DFT results

InPO4 [I41/amd] by N12 => volume 10.8 Å³ per atom [measured: InPO4 (Cmcm): volume = 11.75 Å³/atom (diffraction)]
Ba-Cu-Au compound Ba8Cu3Au [C2/m, monoclinic] by r²SCAN => volume 40.9 Å³ per atom
Ir2SeSF2 [Pm, monoclinic] by r2SCAN+rVV10 => volume 16.4 Å³ per atom
In2O3 [Pbcn], +1.5% biaxial strain in the (010) plane by PBE0-1/3 => volume 12.3 Å³ per atom [measured: unstrained In2O3 (R-3c): volume = 12.61 Å³/atom (diffraction)]
V2In3 [C2/m] by HSE12 => volume 18.9 Å³ per atom
Cu2Ni [Cmcm] by r2SCAN+SOC => volume 11.1 Å³ per atom
Mo-Ir compound Mo7Ir [Pm-3, cubic] by r²SCAN => volume 15.6 Å³ per atom
TeSe2 [C2/m, monoclinic], -3% equibiaxial strain in (100) by r2SCAN+D3(BJ) => volume 30.4 Å³ per atom
K2Ag2ThS4 [C2/m], -1.6% uniaxial strain along [100] by r²SCAN => volume 25.1 Å³ per atom
GaAlNP [Pmc21], at 3 GPa by GGA-PBEsol => volume 14.7 Å³ per atom
CaAg2Ga [R-3m] by r2SCAN-L => volume 21.6 Å³ per atom
AlGaS2Se [Cm, monoclinic] by GGA-PBEsol (remark: doubtful: it relaxed to a cell whose proportions differ from the given one's by over 8%) => volume 22.2 Å³ per atom
CuZnAs [P63mc], +1.6% biaxial strain in the (11-20) plane by GGA-PBEsol => volume 17.8 Å³ per atom
Mg-Sc-Ag compound Mg2ScAg [F-43m, cubic] by vdW-DF3-opt1 => volume 19.5 Å³ per atom
Na2PdO2 (sodium palladium oxide) [R-3m, rhombohedral] by GGA-PBEsol => volume 15.9 Å³ per atom
Zn2Si (zinc silicide) [Fm-3m, cubic] by BEEF-vdW => volume 17.5 Å³ per atom